Computed values

RuAs2 [Pnnm], on the lattice of RuP2 by r2SCAN meta-GGA → hole eff. mass (directional harmonic avg.) 0.258 m0
trigonal tellurium, (0001) biaxial strain, ε = +1% by PET-OMat-S (machine-learned potential) (remark: without LO-TO splitting) → highest Γ-point phonon frequency 128 1/cm; vs experiment: unstrained Te (P3221): highest zone-centre phonon = 141 cm⁻¹ (Raman at room temperature)
NbCoPb [F-43m], (110) biaxial strain, ε = +3% by DFT (PBE) → mean atomic volume 19.5 Å³/atom
TaWMo2P4 [P-6m2] by SevenNet-l3i5 (machine-learned potential) → mean atomic volume 18.2 Å³/atom
CoAl3 [Pm-3m], uniaxial [111] strain of +3%, laterally clamped by DFT (PBEsol) (remark: doubtful) → uniaxial stress (tension positive) 5.764 GPa
hexagonal indium nitride by r2SCAN0 → calculated energy gap 1.62 eV; vs experiment: band gap = 0.7 eV (photoluminescence)
TiTaC2 [C2/m], +2.25% uniaxial strain parallel to [001] by DFT (PBEsol) → calculated energy gap 0.00 eV
ScNbNi2 [Pm], -2.4% uniaxial strain parallel to [100] by DFT (PBEsol) → mean atomic volume 14.6 Å³/atom
MgBi2SnO6 [Cm] by DFT (PBE) → length of lattice vector a 6.024 Å, lattice constant b 5.820 Å, c-axis lattice parameter 8.256 Å, density 7.544 g/cm3, mean nearest-neighbour (NN) spacing 2.049 Å, cell angle beta (conventional cell) 92.27 deg
ordered Si0.5Ge0.5 [Pmma], +1.2% uniaxial strain parallel to [001] by GFN1-xTB (tight binding) → mean atomic volume 23.2 Å³/atom
ZrS3 [P21/m] by GW (G0W0@PBE) → calculated minimum vertical band gap 2.103 eV; vs experiment: smallest direct gap = 2.57 eV (ZrSe3 type, single crystal, E perpendicular to b, optical absorption)
YScSi2O7 [C2], (001) plane strained biaxially by +3.6%, remaining dimensions unchanged by r2SCAN+D3(BJ)-ATM → ε_∞ (isotropic average) 3.218, directionally averaged long-wavelength refractive index 1.794
NaAsSe2 [R-3m] by DFT (PBEsol) → mean atomic volume 22.7 Å³/atom; vs experiment: NaAsSe2 (Pc): volume = 25.47 Å³/atom (100 K, diffraction)
C14 CaMg2 by DFT (PBEsol) (remark: doubtful: the k-mesh, or the interpolation on it, may be too coarse) → length of lattice vector a 6.228 Å, c-axis lattice parameter 9.862 Å; vs experiment: a = 6.2, c = 10.2 Å (C14)
ordered HgS0.5Se0.5 [P3m1], (0001) biaxial strain, ε = -3.6% by PET-MAD-S 1.6 (machine-learned potential) → E(ε) − E(0) 17.77 meV/atom, half-trace of the in-plane stress tensor (compression negative) -2.857 GPa
anatase-type zirconia, keeping the SnO2 lattice by HSEsol → calculated energy gap 5.40 eV; vs experiment: ZrO2 (phase not stated): band gap = 5.8 eV (gate oxide)
rhombohedral antimony, under 3 GPa by DFT (PBE) → length of lattice vector a 4.318 Å, c-axis lattice parameter 10.99 Å, density 6.836 g/cm3, mean nearest-neighbour (NN) spacing 2.932 Å, distance from antimony to the closest atom in its first coordination shell 2.932 Å, largest Sb–ligand distance in the first coordination shell 2.932 Å; vs experiment: Sb (arsenic structure, R-3m) at ambient pressure: a = 4.31, c = 11.279 Å (299 K, X-ray diffraction); Sb (α, R-3m) at ambient pressure: density = 6.68 g/cm³
CsCl-type PdIn by r2SCAN meta-GGA → compression modulus 132 GPa
antiperovskite Ca3SbN by DFT (PBEsol) (remark: without LO-TO splitting) → highest Γ-point phonon frequency 317 1/cm
AuLi [P63/mmc] by DFT (PBE) (remark: without LO-TO splitting) → highest Γ-point phonon frequency 333 1/cm
ordered In0.25Al0.75As [Cm] by DFT (PBE) → calculated minimum vertical band gap 1.265 eV
gaspéite (nickel carbonate) by DFT (PBE) (remark: not the ground state) → calculated energy gap 1.04 eV
SnGeCS [R3m], under 16 GPa by DFT (PBEsol) → calculated energy gap 0.00 eV
manganese telluride (MnTe) [Cmc21] by HSE06 hybrid DFT → calculated energy gap 2.78 eV; vs experiment: MnTe (NiAs type, P63/mmc): band gap = 1.3 eV (bulk crystal)